{"compound": "rutile VO2", "space_group": "P42/mnm", "method": "PET-OMat-S (machine-learned potential)", "remark": "doubtful: it relaxed to a cell whose proportions differ from the given one's by over 8%", "mean atomic volume [Å3/atom]": 10.3, "experiment": "volume 9.77 Å³/atom (diffraction)"}